First-principles data

Calculations on the (10-12) surface of trigonal YLa2O3 (P-3m1, no. 164) with r²SCAN (remark: on (10−12), with the saddle 0.10 eV below the gas) yield an activation barrier Ea for dissociative adsorption of NH3(g) calculated with the r2SCAN functional of 0.00 eV.

Calculations on orthorhombic perovskite RhTbO3 with r²SCAN yield a volume of 11.5 Å³ per atom. When RhTbO3 (Pnma) is measured, the volume is 11.51 Å³/atom (294 K, diffraction).

With r2SCAN+rVV10, we obtain for orthorhombic ZnGdCsTe3 (Cmcm, no. 63) a splitting between the lowest and next conduction bands at the conduction band minimum of 0.12 eV, a smallest energy separation to the next band among states near the valence band maximum of 0.15 eV, a smallest principal effective mass of holes of 0.19 mₑ, a largest principal effective mass of holes of 2.67 mₑ, an energy separation between the VBM and the opposite-spin valence band edge of 0.00 eV and a VB1–VB2 splitting at the VBM of 0.21 eV.

Calculations on the (110) surface of cubic SnCrRu2 (Fm-3m, no. 225) with RPBE yield an adsorption energy of atomic hydrogen at the GGA-RPBE level of -0.545 eV.

Calculations on HfMoBe4 (F-43m) with r²SCAN yield a K0 of 156 GPa.

Calculations on Ti3Mn2Rh (P4/mmm) with r²SCAN yield a formation enthalpy of -0.42 eV atom⁻¹.

Calculations on cubic Cu7BiO12 (Im-3, no. 204) with r²SCAN yield a magnetic moment per atom of 0.00 μB per atom.

With r2SCANh, we obtain for orthorhombic Ba3GeCl2 (Immm, no. 71) a computed minimum vertical gap between the valence and conduction bands of 0.47 eV, a calculated density of 4.19 g/cc and an energy above the convex hull of competing phases of 15 meV per atom.